[DFT (PBE)] pyrite-type magnesium peroxide: lattice constant a = 4.889 Å; vs observed: MgO2 (Pa-3): a = 4.839 Å (nanostructure, powder XRD matched to a JCPDF card)
[revPBE] WO3 (tungsten trioxide) (P-421m, No. 113), neutral vacant W site, tungsten-rich, 32 atoms/cell (remark: doubtful: it includes the strain energy of another functional's geometry): formation energy = 12.01 eV
[WC] HfSnSSe3 (P3m1, No. 156), neutral Se-on-Sn antisite, 24-atom supercell, elemental reference states (remark: doubtful: it includes the strain energy of another functional's geometry): formation energy = 1.71 eV
[r2SCAN meta-GGA] RhPd2 (P-3m1, No. 164), (0001) facet, 20.2 Å thick layer (remark: doubtful: it includes the strain energy of another functional's geometry): surface energy = 1.54 J/m²
[HSE06@PBE] CuPt-ordered In2PAs, (11-20) facet, 6.3 Å thick layer: ionization energy = 5.41 eV
[DFT (PBEsol)] Co2GeS2Se (P21, No. 4), (001) facet, 11.1 Å thick layer: mean distance to the nearest neighbour = 2.212 Å, distance between the film's outermost nuclei = 9.784 Å, shortest distance between two atoms = 2.090 Å
[DFT (PBE)] NiPtO4 (P2/m, No. 10) (remark: doubtful: it includes the strain energy of another functional's geometry): energy of mixing from NiO2 and PtO2 in the P-3m1 structure = 18.33 meV/atom
[DFT (PBEsol)] chalcopyrite copper indium diselenide, (110) facet, 8.2 Å thick layer: surface energy = 0.41 J/m²
[DFT (PBE)] ZnCdC2O6 (R-3): highest zone-centre vibration of the computed cell = 1360 cm⁻¹, energy of mixing from CdCO3 and ZnCO3 in the R-3c structure = 0.006 meV/atom
[DFT-LDA] 4H-SnS2 (P63mc), sheet, 5 layers (remark: doubtful): electron affinity = 5.70 eV; vs observed: SnS2 (P-3m1): electron affinity = 4.16 eV (single crystal, 300 K, slight surface contamination, possible band bending, XPS and IPES)
[r2SCAN meta-GGA] SrAgSF (P4/nmm, No. 129), (100) facet, 6.1 Å thick layer: mean distance to the nearest neighbour = 2.446 Å, distance between the film's outermost nuclei = 4.309 Å, shortest distance between two atoms = 2.348 Å
[DFT (PBEsol)] Si5C3, 2D sheet: mean distance to the nearest neighbour = 1.855 Å, height between the outermost atoms = 0.000 Å, lattice constant a = 6.572 Å, mean distance from C to its 3 nearest neighbours = 1.833 Å, mean distance from Si to its 3 nearest neighbours = 1.945 Å
[SCAN] Ga7P6As (Cm, No. 8), Al dopant on a Ga site (site 2 of 4), 1 in every 14 substituted (remark: doubtful: it includes the strain energy of another functional's geometry): substitution energy = -0.61 eV
[r²SCAN+D3(BJ)] Cd2TeSe (P-4m2, No. 115) (remark: doubtful: it includes the strain energy of another functional's geometry): energy of mixing from CdTe and CdSe in the F-43m structure = 14.27 meV/atom
[DFT (PBEsol)] WRuO4 (Cmmm, No. 65), (010) facet, 13.7 Å thick layer: work function = 5.34 eV
[r²SCAN+rVV10] AgBP2S6 (C2), sheet, 2 layers: electron affinity = 4.46 eV
[rev-vdW-DF2] BaCu2As2 (I4/mmm, No. 139), (100) facet, 10.5 Å thick layer (remark: doubtful: it includes the strain energy of another functional's geometry): surface energy = 0.90 J/m²
[DFT (PBEsol)] InCu2Sb (P-6m2, No. 187): density of states within about 0.2 eV of the Fermi level = 0.319 states/eV per atom, mean Fermi velocity = 9.761 10⁵ m/s
[MACE-MPA-0 (machine-learned potential)] Ta8BC3 (P422, No. 89): shear modulus (Hill average) = 107.1 GPa, Young's modulus (Hill average) = 283.4 GPa, highest zone-centre vibration of the computed cell = 483.9 cm⁻¹, energy of mixing from Ta2B and Ta2C in the I4/mcm structure = 21.53 meV/atom, Poisson's ratio (Hill average) = 0.323, longitudinal speed of sound in a polycrystal = 5.114 km/s
[DFT (PBEsol)] AgCu2 (P-3m1), (11-20) surface, 5.4 Å film: surface energy = 1.43 J/m²
[PET-OMAD-S (machine-learned potential)] SrPtAs (P63/mmc, No. 194), (11-20) facet, 4.3 Å thick layer: surface energy = 0.83 J/m²
[DFT-LDA] ZrTiTe4 (P2/m, No. 10), 2D sheet, 1-layer-thick film: work function = 5.10 eV
[DFT (PBEsol)] spinel cobalt chromite: lattice constant a = 8.290 Å; vs observed: a = 8.32 Å (spinel)
[DFT (PBEsol)] Cs2SnCl6 (cesium hexachlorostannate) (Fm-3m, No. 225), (111) facet, 17.3 Å thick layer: electron affinity = 4.42 eV
[DFT (PBEsol)] InSe (indium monoselenide) (Pnnm, No. 58), (010) facet, 16.6 Å thick layer: surface energy = 0.59 J/m²
[DFT (PBEsol)] PdPtGe (P1, No. 1), Si dopant on a Ge site (site 1 of 3), 1 in every 9 substituted: density of states within about 0.4 eV of the Fermi level = 0.221 states/eV per atom
[HSE06 hybrid DFT] anatase hafnium oxide, (001) facet, 5.3 Å thick layer: theoretical band gap = 5.11 eV; vs observed: bulk HfO2 (monoclinic, P21/c): band gap = 5.7 eV
[r²SCAN+rVV10] In5P4As (I-4m2, No. 119): theoretical widest gap near the Fermi level = 0.612 eV, theoretical gap between filled and empty levels = 0.612 eV
[DFT (PBEsol)] InGaAl2Sb4 (Cm, No. 8): electron effective mass = 0.04 electron masses
[r²SCAN+rVV10] HfNi3 (R-3m): theoretical band gap = 0.00 eV
[DFT (PBEsol)] Bi4Sb3As (R3m, No. 160): energy of mixing from BiSb and BiAs in the R3m structure = 16.62 meV/atom
[DFT (PBE)] Hf2ZrC3 (Immm, No. 71): density of states within about 0.2 eV of the Fermi level = 0.140 states/eV per atom